Crystal; Space group; Case; Theory; Remark; Result; expt.
W2S3Se; P3m1; (0001) in-plane biaxial strain of -0.5%; GFN1-xTB (tight binding); -; volume per atom 17 Å^3/atom; -
Ga2NCl; P-6m2; -; LDA; doubtful: the gap is so narrow that the bands may be crossed or inverted; computed band gap 0.1 eV; -
orthorhombic nickel monosilicide; Pnma; (001) in-plane biaxial strain of +2%; PBEsol; -; volume per atom 12 Å^3/atom; unstrained NiSi (Pnma): volume = 12.15 Å³/atom (diffraction)
AlB7N8; Fmm2; under an applied pressure of 0.5 GPa; PBE+D3(BJ); doubtful; harmonic mean of the directional hole effective masses 1.294 m₀; -
ReNi2Zn; Pmmm; -; PBE; -; "transverse elastic wave velocity in the polycrystal 2.493 km/s; elastic Debye temperature θD 357.7 K"; -
Zn4SeTe3; Pmm2; -; Stillinger-Weber (force field); -; bulk modulus B 64 GPa; -
Co2Pd; I4/mcm; -; PBEsol; -; magnetic moment 1.4 μ_B/atom; -
In3Ga3P2As4; Pm; -; MACE-MPA-0 (machine-learned potential); -; bulk modulus B 60 GPa; -